First-principles data

As measured, HgF2 (Fm-3m) has a = 5.54 Å (fluorite type). Within HSE06+D3, cubic HgF2 is found to have a lattice constant a of 5.527 Å.
Experiment gives Ti2InC (P63/mmc) a = 3.13, c = 14.06 Å (MAX phase). Within revPBE+D3, Ti2InC MAX phase is found to have a lattice constant a of 3.090 Å and a lattice constant c of 13.927 Å.
Experimentally, PtS (P42/mmc) has a = 3.477 Å (tetragonal). tetragonal PtS was studied in B3LYP, where its lattice constant a equals 3.572 Å and its lattice constant c equals 6.143 Å.
Experimentally, Pb3 Sc5 (P63/mcm) has a = 8.467, c = 6.158 Å (diffraction). Within PBE0, Pb3 Sc5 (P63/mcm, #193) is found to have a lattice constant a of 8.487 Å and a lattice constant c of 6.178 Å.
cubic Rb2TeI6 was studied in B3LYP, where its lattice constant a equals 12.185 Å.
Measurements on Li3N (P6/mmm) find a = 3.652, c = 3.866 Å (hexagonal). alpha-Li3N was studied in BLYP, where its lattice constant a equals 3.642 Å and its lattice constant c equals 3.871 Å.
Within BLYP, CaTaO2N (Pmc21) is found to have a lattice constant a of 7.905 Å, a lattice constant b of 5.647 Å and a lattice constant c of 5.789 Å.
Experimentally, Hf2Cu (I4/mmm) has a = 3.17, c = 11.133 Å (X-ray powder diffraction). MoSi2-type Hf2Cu (I4/mmm, #139) was studied in SCAN, where its lattice constant a equals 3.132 Å and its lattice constant c equals 11.006 Å.
Measurements on CoCr2O4 (Fd-3m) find a = 8.332 Å (spinel, X-ray diffraction). cochromite (CoCr2O4) was studied in r2SCAN+D3 (remark: D3 may have made this false), where its lattice constant a equals 8.293 Å.
In experiments on Mo2 N1 (I41/amd), a = 4.21, c = 8.06 Å (tetragonal). Mo2 N1 (I41/amd, #141) was studied in r2SCANh, where its lattice constant a equals 4.240 Å and its lattice constant c equals 7.903 Å.
Experiment gives Cd1 Ce1 Cs1 Se3 (Cmcm) a = 4.388, b = 15.758, c = 11.424 Å (153 K, diffraction, on the paper's own axes). Cd1 Ce1 Cs1 Se3 (Cmcm, #63) was studied in r²SCAN, where its lattice constant a equals 4.401 Å, its lattice constant b equals 16.092 Å and its lattice constant c equals 11.489 Å.
Experimentally, MgTiO3 (R-3) has a = 5.054, c = 13.905 Å (geikielite, powder, 298 K, after cooling from 890 C, X-ray diffraction). Within r2SCAN+rVV10, geikielite (MgTiO3) (R-3) is found to have a lattice constant a of 5.044 Å and a lattice constant c of 13.831 Å.
Experiment gives Ni2Si (Pnma) a = 7.061, b = 4.992, c = 3.741 Å (orthorhombic Co2Si-type, 300 K, Pbnm setting, powder x-ray diffraction, on the paper's own axes). Within revPBE, δ-Ni2Si is found to have a lattice constant a of 5.055 Å, a lattice constant b of 3.751 Å and a lattice constant c of 7.109 Å.
In experiments on Co4Nb2O9 (P-3c1), a = 5.169, c = 14.127 Å (powder, 295 K, X-ray diffraction). Within HSE, Co4Nb2O9 (P-3c1) is found to have a lattice constant a of 5.169 Å and a lattice constant c of 14.094 Å.
When TiB (Pnma) is measured, a = 6.12, b = 3.06, c = 4.56 Å (diffraction, on the paper's own axes). Within optB88-vdW, FeB-type TiB is found to have a lattice constant a of 6.114 Å, a lattice constant b of 3.049 Å and a lattice constant c of 4.561 Å.
Experiment gives Ho (P63/mmc) a = 3.577, c = 5.616 Å. hcp Ho was studied in revTPSS, where its lattice constant a equals 3.549 Å and its lattice constant c equals 5.513 Å.
Within rVV10, Cl3 Ga1 (C2/m, #12) is found to have a lattice constant a of 11.874 Å, a lattice constant b of 6.781 Å, a lattice constant c of 6.889 Å and a cell angle β of 125.07 degrees.
In experiments on Se5 Sn1 Sr2 (P21212), a = 12.028, b = 16.541, c = 8.611 Å (293 K, diffraction, on the paper's own axes). Within r²SCAN, Se5 Sn1 Sr2 (P21212, #18) is found to have a lattice constant a of 12.171 Å, a lattice constant b of 16.725 Å and a lattice constant c of 8.693 Å.
Within MS2, Cu1 Ga3 K2 Se6 (C2/c, #15) is found to have a lattice constant a of 11.049 Å, a lattice constant b of 11.075 Å, a lattice constant c of 20.828 Å and a cell angle β of 97.79 degrees.
Experimentally, Bi1 I1 Se1 (Pnma) has a = 8.707, b = 4.22, c = 10.584 Å (on the paper's own axes). Within MS2, Bi1 I1 Se1 (Pnma, #62) is found to have a lattice constant a of 8.756 Å, a lattice constant b of 4.200 Å and a lattice constant c of 11.069 Å.
In experiments on CeC2 (I4/mmm), a = 3.87, c = 6.48 Å (C11, CaC2 type). Within r2SCAN+D4, α-CeC2 is found to have a lattice constant a of 3.797 Å and a lattice constant c of 6.375 Å.
Measurements on FeSO4·H2O (C2/c) find a = 7.04, b = 7.576, c = 7.745 Å (single crystal, 113 K, single-crystal XRD, on the paper's own axes). Within MS2, kieserite-type FeSO4·H2O is found to have a lattice constant a of 7.014 Å, a lattice constant b of 7.645 Å, a lattice constant c of 7.631 Å and a cell angle β of 115.71 degrees.
When Cs2TeI6 (Fm-3m) is measured, a = 11.709 Å (300 K, time-of-flight neutron powder diffraction). Within GGA-PBE, vacancy-ordered double perovskite Cs2TeI6 is found to have a lattice constant a of 12.084 Å.
In the lab, Si3 Y5 (P63/mcm) shows a = 8.41, c = 6.344 Å. Si3 Y5 (P63/mcm, #193) was studied in r2SCAN+rVV10, where its lattice constant a equals 8.438 Å and its lattice constant c equals 6.371 Å.
As measured, Ti2GaN (P63/mmc) has a = 3.004 Å (hexagonal). Within r2SCAN+D4, MAX-phase Ti2GaN is found to have a lattice constant a of 2.990 Å and a lattice constant c of 13.211 Å.
In experiments on Rh1 Sn2 (I4/mcm), a = 6.412, c = 5.655 Å (high-temperature form, CuAl2 type (C16), X-ray diffraction). Within HSE06+D3, Rh1 Sn2 (I4/mcm, #140) is found to have a lattice constant a of 6.350 Å and a lattice constant c of 5.517 Å.
Measurements on NiCO3 (R-3c) find a = 4.598, c = 14.723 Å (calcite type, 299 K, X-ray diffraction). calcite-type NiCO3 was studied in rev-vdW-DF2, where its lattice constant a equals 4.610 Å and its lattice constant c equals 14.612 Å.
When MnAl2O4 (Fd-3m) is measured, a = 8.258 Å (galaxite, spinel, 298 K, X-ray diffraction). Within MS2, MnAl2O4 spinel is found to have a lattice constant a of 8.192 Å.
When TaCl4 (C2/m) is measured, a = 11.898, b = 6.775, c = 8.145 Å (diffraction cell quoted from ICSD 402406, on the paper's own axes). TaCl4 (C2/m) was studied in r2SCAN+D3, where its lattice constant a equals 11.841 Å, its lattice constant b equals 6.760 Å, its lattice constant c equals 8.196 Å and its cell angle β equals 131.65 degrees.
As measured, Ce1 In3 (Pm-3m) has a = 4.691 Å (diffraction). Ce1 In3 (Pm-3m, #221) was studied in r2SCAN+rVV10, where its lattice constant a equals 4.666 Å.
Experiment gives C6 Cr1 O6 (Pnma) a = 11.474, b = 10.894, c = 6.189 Å (11 K, diffraction, on the paper's own axes). Within GGA-PBEsol, C6 Cr1 O6 (Pnma, #62) is found to have a lattice constant a of 12.545 Å, a lattice constant b of 11.517 Å and a lattice constant c of 6.687 Å.
As measured, IrSb3 (Im-3) has a = 9.253 Å. Within LDA, IrSb3 (Im-3) is found to have a lattice constant a of 9.219 Å.